First-principles data

| compound | symmetry | system | expt. | theory | remark | result |
|---|---|---|---|---|---|---|
| ZrAu2Zn | P4/mmm | - | - | MACE-MPA-0 (machine-learned potential) | - | elastic stiffness coefficient c44 60.67 GPa; Voigt-Reuss-Hill Poisson ratio ν_VRH 0.366 |
| ordered In0.6Ga0.4As0.8Sb0.2 | R3m | ε_biax = +2% in the (0001) plane | - | r²SCAN+D3(BJ)-ATM | - | strain energy E_s 8.024 meV/atom; average in-plane normal stress (+ tensile, − compressive) 2.291 GPa |
| LaScZn2 | P4/mmm | - | - | PET-OMat-S (machine-learned potential) | - | bulk modulus K 55 GPa |
| HfCo3Al2 | P4/mmm | - | - | HSE06 | without LO-TO splitting | highest optical phonon frequency at Γ 402 cm-1 |
| SiP (silicon phosphide) | R-3m | ε_biax = +1% in the (0001) plane | unstrained SiP (Cmc21): band gap 1.71 eV | HSE06+D3(BJ) | - | computed E_g 0.96 eV |
| ordered NaSe0.75S0.25 | P3m1 | - | - | HSE06 | - | highest phonon frequency at q = 0 for the cell used in the calculation 368.0 cm-1; alloy formation enthalpy from the P63/mmc parent compounds NaSe and NaS 6.720 meV/atom |
| SrVF6 | R-3m | - | - | r²SCANh | - | average volume per atom 12.6 Å³/atom |
| K2CsOI | P4/mmm | - | - | HSE06 | - | crystal density 3.420 g/cm3; avg. NN distance r_NN 2.976 angstrom; a-axis lattice constant 5.414 angstrom; lattice parameter c 5.863 angstrom; average of the 2 shortest interatomic distances from the Cs site 2.932 angstrom |